| Crystal | Space group | System | Functional | Remark | Result | expt. |
|---|---|---|---|---|---|---|
| ZnSnN2 | R3m | (11-20) surface, 6.8 Å film | HSE06 hybrid DFT | - | valence band maximum below the vacuum level 5.88 eV | - |
| Hf2ZrTiSi4 | Pm | neutral Si vacancy (site 1 of 4), 32-atom cell | GGA-PBE | - | N(E) within ~0.4 eV of E_F 0.460 states/eV per atom | - |
| SbGaSe2Te | R3m, rhombohedral | sheet, 3-layer slab | r2SCAN+D3(BJ) | doubtful | WF 4.19 eV | - |
| BaSeS3 | P2_1/m, monoclinic | (001)-oriented surface, 13.6 Å thin film | LAK | doubtful: it includes the strain energy of another functional's geometry | specific surface energy 0.19 J/m² | - |
| CuGaSSe | I2_12_12_1, orthorhombic | S(Se)⁰ defect, 32-atom cell, chemical potentials of the pure elements | PET-MAD-S 1.6+D3(BJ) (machine-learned potential) | - | formation energy E_f -0.41 eV | - |
| MgZn4S5 | I-4, tetragonal | - | PBEsol+D3 | - | conduction-band effective mass 0.18 m0 | - |
| hieratite (potassium fluorosilicate) | - | H(i)⁰ defect, 36 atoms/cell | GGA-PBEsol | doubtful | max. atomic spin moment m_s 0.741 μ_B | - |
| Mg3Ni18Pt2B6 | Immm, orthorhombic | closely spaced dopants | GGA-PBEsol | - | energy of the pair relative to the two isolated defects 0.246 eV | - |
| CoFe | Cmmm | (100) surface, 4.2 Å film | GGA-PBEsol | - | WF 4.06 eV | - |
| MgHfTiO5 | C2/m | (100) surface, 10.0 Å film | HSEsol | - | calculated E_gap 4.17 eV | - |
| SiGe5N8 | Pm, monoclinic | - | GGA-PBE | - | ω_max(Γ) of the simulation cell 912.6 cm^-1; mixing enthalpy with respect to P63/m Si3N4 and P63/m Ge3N4 10.69 meV atom⁻¹ | - |
| θ-aluminum oxide | - | (001)-oriented surface, 10.9 Å thin film | GGA-PBEsol | - | CBM depth below vacuum 3.92 eV | Al2O3 (amorphous): electron affinity 3 eV |
| InGa4Al3Sb6As2 | Pm, monoclinic | V(Al)⁰ defect (next to 2 As and 2 Sb), 32 atoms/cell | DFT-LDA | - | calculated energy gap between occupied and unoccupied states 0.000 eV | - |
| WMoO6 | P4/n, tetragonal | Ta(Mo) defect, site fraction 1/4 | GGA-PBEsol | - | calculated energy gap between occupied and unoccupied states 0.000 eV; calculated widest gap in the density of states around E_F 0.227 eV | - |
| Y2C | - | (11-20) film, about 7 Å thick | GGA-PBE | - | calculated E_gap 0.00 eV | - |
| ZrSSe | C2/m, monoclinic | sheet, layer number N = 1 | GLLB-SC | doubtful: the k-points may have missed a band edge, or a crossing of bands | conduction-band effective mass 0.49 m0 | - |
| wurtzite mercuric sulfide | - | Hg(S)⁰ defect, S-rich case, periodic cell with 36 atoms | r2SCAN+rVV10 | doubtful: it includes the strain energy of another functional's geometry | formation energy E_f 2.83 eV | - |
| Zr3Ge3N8 | R3, rhombohedral | O(N) defect (next to 3 Ge), site fraction 1/16 | GGA-PBEsol | doubtful: it includes the strain energy of another functional's geometry | ΔE_sub -1.43 eV | - |
| FeNiGe2 | Pmn2_1, orthorhombic | (010)-oriented surface, 10.9 Å thin film | GGA-PBEsol | doubtful | avg. NN distance r_NN 2.336 angstrom; slab thickness between the outermost nuclei 10.22 angstrom; shortest interatomic contact 2.306 angstrom | - |
| AgCd2AlTe4 | Pmm2 | - | r2SCAN+D3(BJ)-ATM | - | N(E) within ~0.4 eV of E_F 0.020 states/eV per atom | - |
| gallium(III) arsenide | - | (110)-oriented surface, 12.2 Å thin film | GGA-PBE | - | avg. NN distance r_NN 2.473 angstrom; slab thickness between the outermost nuclei 10.66 angstrom; shortest interatomic contact 2.457 angstrom | - |
| MgZn2S3 | R3m, rhombohedral | - | PBE0@PBE | - | calculated widest gap in the density of states around E_F 4.347 eV; calculated energy gap between occupied and unoccupied states 4.347 eV | - |
| WMoTe4 | P-6m2, hexagonal | Nb(W) defect, site fraction 1/4 | rev-vdW-DF2 | doubtful | net μ_spin per cell 0.289 μ_B; max. atomic spin moment m_s 0.040 μ_B | - |
| Mg2CdZnS4 | R-3m | - | SevenNet-0 (machine-learned potential) | - | atomic volume 18.3 Å³ per atom | - |
| lithium hydroxide | - | V(H)⁰ defect in a sheet, 24 atoms/cell | revPBE | doubtful | CBM depth below vacuum 4.19 eV | - |
| hcp cobalt | - | (10-10)-oriented surface, 10.8 Å thin film | GGA-PBEsol | - | N(E) within ~0.2 eV of E_F 0.955 states/eV per atom; spin polarisation of the electronic states near the Fermi level -68.60 %; max. atomic spin moment m_s 1.791 μ_B | - |
| CsAuO | Cmcm, orthorhombic | - | MACE-MPA-0 (machine-learned potential) | doubtful: it relaxed to a cell whose proportions differ from the given one's by over 8% | E_f -0.90 eV/atom | - |
| HgTiN2 | P3m1, trigonal | C(N) defect (4-fold site), site fraction 1/18 | GGA-PBE | - | a 3.427 angstrom; length of lattice vector c 5.793 angstrom; doped-site bond distance d_avg, averaged over the 4 nearest neighbours 2.101 angstrom; relative change in volume per atom 0.222 % | - |
| CaGa2As2 | R-3m, rhombohedral | (11-20)-oriented surface, 8.1 Å thin film | HSE06 hybrid DFT | - | valence band maximum below the vacuum level 3.93 eV | - |
| BiSb3Se3Te3 | Pm | sheet, 2 layers | PBE+D3 | doubtful: it includes the strain energy of another functional's geometry | cleavage energy 0.42 J/m² | - |
| titania-II | Pbcn, orthorhombic | - | GGA-PBE | - | calculated E_gap 2.58 eV | TiO2 (Pbcn): band gap 3.18 eV (powder, nanostructure, valence-loss EELS and UV-VIS diffuse reflectance) |
| ScAlO3 | R-3c | - | GGA-PBE | - | conduction-band effective mass 2.12 m0 | - |